Calculated properties

At the PBEsol level, HfZr3Pt2N2 (hafnium zirconium platinum nitride) in No. 156 shows a formation energy of -1.28 eV per atom.
According to LDA, TiWMo2Si8 in Pmmm has a calculated bandgap of 0.00 eV.
At the r2SCAN+D4 level, In6N4PAs in P3m1 shows a formation energy of -0.05 eV per atom.
According to SevenNet-0 (machine-learned potential), BiSO in I4/mmm has a lowest optical phonon frequency at Γ (imaginary shown as negative) of 57.85 cm-1.
At the HISS level, Mn2N in P63/mmc (at 4 GPa) shows an average DOS within approximately ±0.2 eV of the Fermi level of 0.301 states/eV per atom.
At the SevenNet-l3i5 (machine-learned potential) level, Ti2AgIn intermetallic in No. 123 shows a formation energy of -0.08 eV per atom.
At the r²SCAN level, ScHfAu2 intermetallic in No. 225 shows a mass density of 13.23 g/cc, a mean nearest-neighbour distance of 2.931 Å, a lattice constant a of 6.768 Å and an average nearest-neighbor distance at the 14-coordinate Au site of 3.125 Å.
At the rev-vdW-DF2 level, MoN in P63/mmc shows an atomic volume of 10.0 Å^3/atom. Experimentally, MoN (P63mc) has a volume of 10.01 Å³/atom (diffraction).
At the HSE06 level, Ba4In3Ga3Si2 (barium indium gallium silicide) in No. 44 shows a calculated bandgap of 0.00 eV.
At the LDA level, Mg2TaIn in P4/mmm shows an atomic volume of 18.4 Å^3/atom.
According to PBEsol, W3Ru5 intermetallic in No. 187 has an electron-phonon resistivity at 300 K of 20.7 μΩ·cm.
According to r²SCAN, Sc3NiGa3Ge2 (scandium nickel gallium germanide) in No. 189 has an atomic volume of 16.8 Å^3/atom.
According to PBEsol, MnIrCoGe in F-43m has a B0 of 235 GPa.
According to r²SCAN, Heusler TaCo2Al has an average DOS within approximately ±0.2 eV of the Fermi level of 0.203 states/eV per atom, a Fermi-surface average of vF of 5.002 10⁵ m/s, a spin polarization near the Fermi level of 100 % and a largest atomic spin magnetic moment of 1.169 Bohr magnetons. Measurements on it find an ordered moment of 0.75 μB (for Co).
At the TASK level, Sr2CaF6 (strontium calcium fluoride) in No. 71 (remark: doubtful) shows a hole effective mass (harmonic mean over directions) of 2.712 mₑ.
At the PBEsol level, iron(III) niobate in No. 30 (remark: not the ground state) shows a net magnetization of 0.83 Bohr magnetons per atom.
At the SevenNet-l3i5 (machine-learned potential) level, NiNbP2 in P63/mmc shows an atomic volume of 14.1 Å^3/atom. In experiments on NiNbP2 (Pnma), the volume is 13.78 Å³/atom (diffraction).
At the WC level, Rb2TaF4 (rubidium tantalum fluoride) in No. 69 shows an average DOS within approximately ±0.4 eV of the Fermi level of 0.765 states/eV per atom.
According to ωB97X, Mg2Cd2HgTe5 in Imm2 (remark: doubtful: the k-mesh, or the interpolation on it, may be too coarse) has a calculated bandgap of 6.21 eV.
At the r2SCAN+D3(BJ) level, AlFBrI in No. 160 (using the ScFBrI cell parameters) shows a lowest optical phonon frequency at Γ (imaginary shown as negative) of -222.8 cm-1.
At the r²SCAN level, A15 V3Pt in Pm-3n (-0.75% uniaxial strain along [110]) (remark: without LO-TO splitting) shows a top zone-centre optical mode of 275 cm-1.
At the HSE06 level, Mg4CuZn intermetallic in No. 97 shows a calculated bandgap of 0.00 eV.
At the PBEsol level, BAl4As4Sb in No. 44 shows a B0 of 74 GPa.
At the PBEsol level, Sr2Lu2Cu2Se3S3 in Cm (+1.5% uniaxial strain along [010]) (remark: doubtful) shows a static dielectric constant ε0 of 16.1.
At the r²SCAN level, Rb2TlI3 in Immm shows a lattice constant a of 5.148 Å, a lattice constant b of 7.278 Å, a c of 15.46 Å, a mass density of 4.335 g/cc, a mean nearest-neighbour distance of 3.604 Å and a mean bond length at the Rb site for 6-fold coordination of 3.667 Å.
At the PBEsol level, LiRhS2 (lithium rhodium sulfide) in No. 164 (remark: without LO-TO splitting) shows a top zone-centre optical mode of 337 cm-1.
According to HSE06, Ru2CuAl intermetallic in No. 99 (remark: without LO-TO splitting) has a top zone-centre optical mode of 329 cm-1.
According to r²SCAN, AgPt3 in Pmmm (on the lattice of RhPt3) has a mean nearest-neighbour distance of 2.732 Å and an average nearest-neighbor distance at the 12-coordinate Ag site of 2.775 Å.
According to r²SCAN, TaMo2 intermetallic in No. 123 has a lattice constant a of 3.192 Å, a c of 9.600 Å, a mass density of 12.66 g/cc, a mean nearest-neighbour distance of 2.754 Å and a mean bond length at the Mo site for 8-fold coordination of 2.759 Å.
At the HSE06 level, MgZn3Se2Te2 in No. 8 shows an atomic volume of 27.0 Å^3/atom.
At the MEAM (force field) level, fluorite-type platinum dialuminide in No. 225 (under uniaxial strain of +2.4% in the [111] direction, other dimensions fixed) shows a strain-induced change in total energy of 7.449 meV per atom and a uniaxial stress (tension positive) of 5.365 GPa.
According to HSE06, YRh4P3 (yttrium rhodium phosphide) in No. 123 (remark: doubtful: it includes the strain energy of another functional's geometry) has a formation energy of -1.20 eV per atom.